* Li8Cd4InSn2SbTe16 (space group P-4): r2SCAN+rVV10 net magnetic moment μ 0.00 μ_B/atom
* Ni2AlTaO6 (space group R3), neutral O vacancy, O-rich: r2SCAN+U formation energy E$_{f}$ 6.19 eV
* orthorhombic scandium telluride (Sc$_{2}$Te$_{3}$) (space group Immm, orthorhombic): r2SCAN+rVV10 mean atomic volume 30.0 A^3/atom; vs measured: Sc2Te3 (Fddd): volume 29.41 Å³/atom (298 K, diffraction)
* cubic indium silicide (InSi$_{23}$) (space group Pm$\bar{3}$n, cubic): r²SCAN mean atomic volume 22.2 A^3/atom
* hexagonal Al$_{4}$SiC$_{4}$: r²SCAN E$_{f}$ -0.09 eV atom⁻¹
* hexagonal copper hafnium tantalum oxide (Cu$_{3}$HfTa$_{6}$O$_{19}$) (space group P6$_{3}$/m, hexagonal): r²SCAN mean atomic volume 11.9 A^3/atom
* Y5GaSiS3 (space group Cm), (010) surface: r²SCAN specific surface energy 0.79 J m⁻²
* orthorhombic titanium tantalum sulfide (TiTa$_{3}$S$_{6}$) (space group Cmcm, orthorhombic): r2SCAN+rVV10 shear modulus μ 69 GPa, tensile modulus 168 GPa
* triclinic sodium tungsten oxide (Na$_{15}$W$_{4}$O$_{20}$) (space group P$\bar{1}$, triclinic): r2SCAN+U mean atomic volume 12.2 A^3/atom
* CaMg2 (space group P63/mmc), interstitial H: r²SCAN binding energy (BE) of one additional H atom 0.27 eV, relaxation volume of one H interstitial 0.3 Å3, Δμ$_{tot}$ of the cell upon incorporation of a single H atom 0.00 Bohr magnetons
* Li2ZnSiS4 (space group Pc): r²SCAN m*$_{DOS}$,e 1.40 m_0, density of states effective mass of holes m$_{dh}$ 1.31 m_0, smallest splitting between the lowest and next conduction bands near the conduction band minimum 0.08 eV, minimum directional electron effective mass 0.56 m_0, largest principal value of the conduction-band effective mass tensor 2.70 m_0, magnitude of the exchange splitting of the conduction band edge 0.00 eV
* TlGa25SbAs25 (space group R3): r2SCANh mean atomic volume 23.0 A^3/atom
* Mg2Sn5Te8 (space group P-3m1), (0001) surface: r²SCAN specific surface energy 0.10 J m⁻²
* trigonal intermetallic MoZn$_{2}$Al$_{5}$ (space group P3, trigonal): r²SCAN K$_{0}$ 119 GPa
* In2S3 (space group R-3c): r2SCAN+rVV10 mean atomic volume 22.1 A^3/atom; vs measured: volume 21.83 Å³/atom (diffraction)
* monoclinic Bi$_{2}$Te$_{3}$O$_{12}$ (space group C2/c, monoclinic): r²SCAN mean atomic volume 13.5 A^3/atom
* tetragonal cesium lanthanum telluride (CsLaTe$_{4}$) (space group P4/nbm, tetragonal): r2SCAN+rVV10 net magnetic moment μ 0.00 μ_B/atom
* monoclinic Pr$_{8}$CoV$_{3}$O$_{16}$(AsO$_{4}$)$_{4}$ (space group Cm, monoclinic): r²SCAN mean atomic volume 14.7 A^3/atom
* monoclinic ordered Li$_{4}$Ba$_{1.5}$Ca$_{1.5}$Si$_{2}$N$_{6}$ (space group C2/m, monoclinic): r2SCAN+rVV10 mean atomic volume 12.4 A^3/atom
* tetragonal LiBaAgSnS$_{4}$ (space group I$\bar{4}$, tetragonal): HSE calculated direct gap E$_{g}$^dir 2.73 eV
* NaAgAu2Ti2O6 (space group C2/m), (100) surface, against: water: HSE06, as a correction to r2SCAN ionization potential from the HSE06 hybrid functional 5.47 eV, E$_{vac}$ − E$_{C}$ (HSE06) 3.48 eV
* tetragonal Ba$_{3}$Ge$_{4}$Te (space group I4/mcm, tetragonal): HSEsol E$_{f}$ -0.92 eV atom⁻¹
* tetragonal intermetallic Nb$_{2}$MoIn (space group P4/nmm, tetragonal): r²SCAN net magnetic moment μ 0.00 μ_B/atom
* BaPd2Si2 (space group P4/mmm): r²SCAN calculated bandgap energy 0.00 eV
* orthorhombic intermetallic ZrIr (space group Pmma, orthorhombic): r²SCAN ρ 12.83 g cm⁻³, formation energy with respect to competing phases 17 meV atom⁻¹, cohesive energy of the solid 7.36 eV atom⁻¹, electronic density of states at the Fermi level N(E$_{F}$) 0.61 per eV per atom
* trigonal La$_{8}$Ti$_{8}$WTcSb$_{6}$O$_{48}$ (space group P312, trigonal): r²SCAN E$_{f}$ -2.88 eV atom⁻¹
* CaLaGe3 (space group Cmcm), (131) surface: r²SCAN specific surface energy 0.58 J m⁻²
* tetragonal cadmium indium telluride (CdIn$_{2}$Te$_{4}$) (space group P$\bar{4}$2m, tetragonal): r2SCAN+rVV10 ρ 5.72 g cm⁻³, formation energy with respect to competing phases -14 meV atom⁻¹, cohesive energy of the solid 2.85 eV atom⁻¹; vs measured: CdIn2Te4 (defect chalcopyrite, I-4): density 5.9 g/cm³
* tetragonal BaThSc$_{2}$PtGeN (space group P4/nmm, tetragonal): r²SCAN formation energy with respect to competing phases 38 meV atom⁻¹, electronic density of states at the Fermi level N(E$_{F}$) 0.39 per eV per atom
* trigonal nickel aluminum silicide (Ni$_{2}$Al$_{2}$Si) (space group P$\bar{3}$m1, trigonal), (02$\bar{2}$1) surface, nonmagnetic calculation: r²SCAN specific surface energy 1.75 J m⁻²
* tetragonal silver zinc aluminum oxide (AgZn$_{6}$Al$_{17}$O$_{32}$) (space group P$\bar{4}$m2, tetragonal), neutral V$_\text{O}$ defect, oxygen-rich environment: r²SCAN formation energy E$_{f}$ 3.97 eV
* orthorhombic iron boride (FeB) (space group Cmcm, orthorhombic): r²SCAN mean atomic volume 8.1 A^3/atom; vs measured: FeB (Pnma): volume 8.23 Å³/atom (300 K, diffraction)